Calculated properties

Hf3Nb2C5 [#12], N substituting for C (site 3 of 3), 1 out of 15 by r²SCAN => unit-cell parameter a 5.594 Å, unit-cell edge length b 3.230 Å, c-axis lattice parameter 13.33 Å, ⟨dNN⟩ (dopant site, 6-fold coordination) 2.317 Å, ΔV/V (per-atom volumes) -0.210 %
Sr2TiSnO6 [#87] by SCAN (remark: doubtful: it includes the strain energy of another functional's geometry) => formation energy from the elements -3.03 eV/atom
Hf2ZrSe6 [#12], nanosheet, 1L nanosheet by rev-vdW-DF2 => ionisation energy 5.66 eV
BaSn (100) [#63], 8.1 Å slab by GGA-PBE => work function φ 3.13 eV
hcp Y [P63/mmc], (10-10) surface, 6.2 Å film by r²SCAN => D(E) averaged from about 0.2 eV below to about 0.2 eV above EF 1.353 states/eV per atom
rutile (titanium(IV) oxide), (101) facet, 9.9 Å slab by AM05 => ionisation energy 6.53 eV; vs experiment: TiO2 (P42/mnm): ionisation energy = 8.2 eV ((110) face)
indium(II) telluride [#160] by PBE+D3(BJ) => average volume per atom 35.2 Å^3/atom; vs experiment: InTe (Fm-3m): volume = 29.22 Å³/atom (diffraction)
ordered Hf0.8Zr0.2Se2 [#164], Sb substituting for Se (site 3 of 5), 10% Sb substitution by r2SCAN+D3(BJ) => unit-cell parameter a 3.728 Å, c-axis lattice parameter 31.68 Å, ⟨dNN⟩ (dopant site, 3-fold coordination) 3.014 Å, ΔV/V (per-atom volumes) 0.988 %
Au3Zn [#187] by GGA-PBE => D(E) averaged from about 0.4 eV below to about 0.4 eV above EF 0.304 states/eV per atom
wurtzite aluminium arsenide, neutral Al vacancy, aluminum-rich, 72 atoms/cell by GGA-PBEsol (remark: doubtful) => ΔEf 3.91 eV
tricobalt tetraoxide [#141] by GGA-PBE (remark: doubtful) => unit-cell parameter a 5.682 Å, c-axis lattice parameter 8.031 Å
LiBiO3 [R-3c], (11-20) surface, 5.4 Å film by GGA-PBE => CBM depth below vacuum 6.65 eV
ordered Mg0.5Zn0.5Se, (11-20) slab, t_film ≈ 8 Å, surface ∥ parent {110}_cubic by PBE+D3 => CBM depth below vacuum 3.71 eV
monoclinic Cr3Se4 (001) [#12], 5.7 Å slab by GGA-PBE => calculated E_gap 0.00 eV
Pt2Mo-type VNi2, Pt substituting for Ni, 25% Pt substitution by GGA-PBE => D(E) averaged from about 0.4 eV below to about 0.4 eV above EF 0.795 states/eV per atom
ordered Ga0.25Al0.75As [#38] by HSE => calculated E_gap 1.98 eV; vs experiment: Ga0.25Al0.75As (alloy, F-43m): band gap = 2.0 eV (300 K, indirect, Schottky barrier photoresponse)